{"compound": "TiMoSiC", "space_group": "P6_3mc", "system": "with the lattice vectors of TiMoAlC", "method": "GGA-PBE", "density of states within about 0.2 eV of the Fermi level [states/eV per atom]": 0.575}
{"compound": "WVC2", "space_group": "Pmm2", "method": "r²SCAN", "density of states within about 0.2 eV of the Fermi level [states/eV per atom]": 0.717, "mean Fermi velocity [10⁵ m/s]": 2.937, "shear modulus (Hill average) [GPa]": 195.6, "Young's modulus (Hill average) [GPa]": 492.0, "Drude plasma energy (mean over directions) [eV]": 4.905, "resistivity times mean free path, ρλ (mean over directions) [10⁻¹⁶ Ω m²]": 7.698}
{"compound": "ordered RuGe0.5Si0.5", "space_group": "P4/mmm", "method": "r²SCAN", "density of states within about 0.2 eV of the Fermi level [states/eV per atom]": 0.143}
{"compound": "alpha-Sn", "space_group": "Fd-3m", "system": "-0.8% uniaxial strain along [110]", "experimental value": "unstrained Sn (I41/amd): shear modulus = 20 GPa; unstrained Sn (tetragonal, I41/amd): Poisson's ratio = 0.33 (298 K); unstrained Sn (β (tetragonal), I41/amd): Young's modulus = 44 GPa", "method": "GGA-PBEsol", "density of states within about 0.2 eV of the Fermi level [states/eV per atom]": 0.069, "shear modulus (Hill average) [GPa]": 21.87, "Young's modulus (Hill average) [GPa]": 56.09, "energy relative to the unstrained cell [meV/atom]": 0.357, "uniaxial stress, positive in tension [GPa]": -0.254, "Poisson's ratio (Hill average)": 0.282}
{"compound": "δ-HfN", "system": "+3% uniaxial strain parallel to [001]", "experimental value": "HfN (Fm-3m): plasma energy = 7.3 eV (film, 295 K, Drude-Lorentz fit to published optical spectra), plasma energy = 8.09 eV (film, 295 K, Drude-Lorentz fit to published optical spectra), plasma energy = 8.01 eV (film, 295 K, Drude-Lorentz fit to published optical spectra)", "method": "optB86b-vdW", "density of states within about 0.2 eV of the Fermi level [states/eV per atom]": 0.315, "mean Fermi velocity [10⁵ m/s]": 10.42, "Drude plasma energy (mean over directions) [eV]": 9.066, "Drude plasma energy (in the basal plane) [eV]": 9.185, "Drude plasma energy (along c) [eV]": 8.824, "resistivity times mean free path, ρλ (mean over directions) [10⁻¹⁶ Ω m²]": 6.677}
{"compound": "Ti2NbCN2", "space_group": "I4mm", "system": "with the lattice vectors of Zr2NbCN2", "method": "r²SCAN", "density of states within about 0.2 eV of the Fermi level [states/eV per atom]": 0.405, "Drude plasma energy (mean over directions) [eV]": 5.833, "Drude plasma energy (in the basal plane) [eV]": 6.900, "Drude plasma energy (along c) [eV]": 2.619, "resistivity times mean free path, ρλ (mean over directions) [10⁻¹⁶ Ω m²]": 9.338, "resistivity times mean free path, ρλ (in the basal plane) [10⁻¹⁶ Ω m²]": 6.897}
{"compound": "CaSi2", "space_group": "I4/mmm", "method": "rev-vdW-DF2", "density of states within about 0.2 eV of the Fermi level [states/eV per atom]": 0.411, "mean Fermi velocity [10⁵ m/s]": 6.531}
{"compound": "Ta2GaC MAX phase", "space_group": "P6_3/mmc", "method": "r²SCAN", "density of states within about 0.2 eV of the Fermi level [states/eV per atom]": 0.359}
{"compound": "Ti4CN3", "space_group": "Pm-3m", "method": "GGA-PBE", "density of states within about 0.2 eV of the Fermi level [states/eV per atom]": 0.352}
{"compound": "tetragonal CsO2", "space_group": "I4/mmm", "system": "+1% biaxial strain in the (110) plane", "method": "r²SCAN+SOC", "density of states within about 0.2 eV of the Fermi level [states/eV per atom]": 2.205, "mean Fermi velocity [10⁵ m/s]": 0.858}
{"compound": "hcp La", "space_group": "P6_3/mmc", "method": "GGA-PBE", "density of states within about 0.2 eV of the Fermi level [states/eV per atom]": 1.972}
{"compound": "A15 V3Si", "space_group": "Pm-3n", "system": "at 3 GPa", "method": "r²SCAN", "density of states within about 0.2 eV of the Fermi level [states/eV per atom]": 1.406}
{"compound": "TaB", "space_group": "Cmcm", "method": "DFT-LDA", "density of states within about 0.2 eV of the Fermi level [states/eV per atom]": 0.202, "mean Fermi velocity [10⁵ m/s]": 6.702}
{"compound": "TiHfCO", "space_group": "P4/mmm", "system": "with the lattice vectors of TiHfCN", "method": "DFT-LDA", "density of states within about 0.2 eV of the Fermi level [states/eV per atom]": 0.386, "mean Fermi velocity [10⁵ m/s]": 6.333}
{"compound": "Zr4CN3", "space_group": "P4/mmm", "method": "WC", "density of states within about 0.2 eV of the Fermi level [states/eV per atom]": 0.315}
{"compound": "SrSi", "space_group": "Cmcm", "system": "with the lattice vectors of CaSi", "method": "DFT-LDA", "density of states within about 0.2 eV of the Fermi level [states/eV per atom]": 0.359, "mean Fermi velocity [10⁵ m/s]": 3.604}
{"compound": "WC-type HfS", "method": "optB88-vdW", "density of states within about 0.2 eV of the Fermi level [states/eV per atom]": 0.067}
{"compound": "L12 LaPd3", "method": "AM05", "remark": "doubtful", "density of states within about 0.2 eV of the Fermi level [states/eV per atom]": 0.245}
{"compound": "fluorite-type PtSn2", "space_group": "Fm-3m", "method": "GGA-PBE", "density of states within about 0.2 eV of the Fermi level [states/eV per atom]": 0.369, "mean Fermi velocity [10⁵ m/s]": 8.752}
{"compound": "Au", "space_group": "Fm-3m", "system": "P = 3 GPa", "experimental value": "Au (Fm-3m) at ambient pressure: shear modulus = 27 GPa, C11 = 186 GPa (single crystal, 298 K, adiabatic); Au (fcc, Fm-3m) at ambient pressure: Young's modulus = 80 GPa (293 K), C12 = 159 GPa", "method": "GGA-PBEsol", "density of states within about 0.2 eV of the Fermi level [states/eV per atom]": 0.281, "mean Fermi velocity [10⁵ m/s]": 13.43, "shear modulus (Hill average) [GPa]": 26.80, "Young's modulus (Hill average) [GPa]": 76.82, "elastic constant C11 [GPa]": 211.5, "elastic constant C12 [GPa]": 182.4}
{"compound": "NiSn2", "space_group": "P-3m1", "method": "r²SCAN", "density of states within about 0.2 eV of the Fermi level [states/eV per atom]": 0.392, "mean Fermi velocity [10⁵ m/s]": 9.615}
{"compound": "ZrW2", "space_group": "Fd-3m", "method": "GGA-PBE", "density of states within about 0.2 eV of the Fermi level [states/eV per atom]": 0.462}
{"compound": "B2 RuTi", "method": "PW91", "density of states within about 0.2 eV of the Fermi level [states/eV per atom]": 0.264, "mean Fermi velocity [10⁵ m/s]": 7.122, "Drude plasma energy (mean over directions) [eV]": 4.784, "resistivity times mean free path, ρλ (mean over directions) [10⁻¹⁶ Ω m²]": 15.05}
{"compound": "ordered Nb0.5Ta0.5W", "space_group": "Cmm2", "method": "GGA-PBEsol", "density of states within about 0.2 eV of the Fermi level [states/eV per atom]": 0.656, "mean Fermi velocity [10⁵ m/s]": 5.931, "shear modulus (Hill average) [GPa]": 93.65, "Young's modulus (Hill average) [GPa]": 250.1, "Drude plasma energy (mean over directions) [eV]": 7.108, "resistivity times mean free path, ρλ (mean over directions) [10⁻¹⁶ Ω m²]": 7.456}
{"compound": "Li2AuGa", "space_group": "F-43m", "method": "GGA-PBEsol", "density of states within about 0.2 eV of the Fermi level [states/eV per atom]": 0.294, "mean Fermi velocity [10⁵ m/s]": 10.44, "shear modulus (Hill average) [GPa]": 32.05, "Young's modulus (Hill average) [GPa]": 83.46, "elastic constant C11 [GPa]": 86.45, "elastic constant C12 [GPa]": 62.05}
{"compound": "MgAu", "space_group": "P4/nmm", "method": "r²SCAN", "density of states within about 0.2 eV of the Fermi level [states/eV per atom]": 0.337, "mean Fermi velocity [10⁵ m/s]": 9.698, "Drude plasma energy (mean over directions) [eV]": 7.743, "Drude plasma energy (in the basal plane) [eV]": 8.044, "Drude plasma energy (along c) [eV]": 7.102, "resistivity times mean free path, ρλ (mean over directions) [10⁻¹⁶ Ω m²]": 9.721}
{"compound": "VTaSi2", "space_group": "P-6m2", "method": "r²SCAN", "remark": "doubtful", "density of states within about 0.2 eV of the Fermi level [states/eV per atom]": 0.575, "spin polarisation near the Fermi level [%]": 24.58, "largest spin moment on one atom [μB]": 1.209}
{"compound": "hcp Zn", "space_group": "P63/mmc", "system": "at 5 GPa", "experimental value": "Zn (P63/mmc) at ambient pressure: plasma energy = 10.01 eV, plasma energy = 10 eV", "method": "r²SCAN", "density of states within about 0.2 eV of the Fermi level [states/eV per atom]": 0.164, "mean Fermi velocity [10⁵ m/s]": 15.48, "Drude plasma energy (mean over directions) [eV]": 9.400, "Drude plasma energy (in the basal plane) [eV]": 8.542, "Drude plasma energy (along c) [eV]": 10.91, "resistivity times mean free path, ρλ (mean over directions) [10⁻¹⁶ Ω m²]": 9.226}
{"compound": "TiTaAg2", "space_group": "P-6m2", "method": "DFT-LDA", "remark": "doubtful: the average over energy may be far from the value at the Fermi level itself, and can even change the other way", "density of states within about 0.2 eV of the Fermi level [states/eV per atom]": 0.983}
{"compound": "YC6", "space_group": "Pm-3m", "method": "GGA-PBEsol", "density of states within about 0.2 eV of the Fermi level [states/eV per atom]": 0.214}
{"compound": "HfV2N3", "space_group": "P-3m1", "method": "GGA-PBEsol", "density of states within about 0.2 eV of the Fermi level [states/eV per atom]": 0.701, "Drude plasma energy (mean over directions) [eV]": 5.367, "Drude plasma energy (in the basal plane) [eV]": 5.334, "Drude plasma energy (along c) [eV]": 5.433, "resistivity times mean free path, ρλ (mean over directions) [10⁻¹⁶ Ω m²]": 6.984, "resistivity times mean free path, ρλ (in the basal plane) [10⁻¹⁶ Ω m²]": 6.857}
{"compound": "InAuCuSn", "space_group": "P3m1", "method": "GGA-PBE", "density of states within about 0.2 eV of the Fermi level [states/eV per atom]": 0.366, "mean Fermi velocity [10⁵ m/s]": 10.17}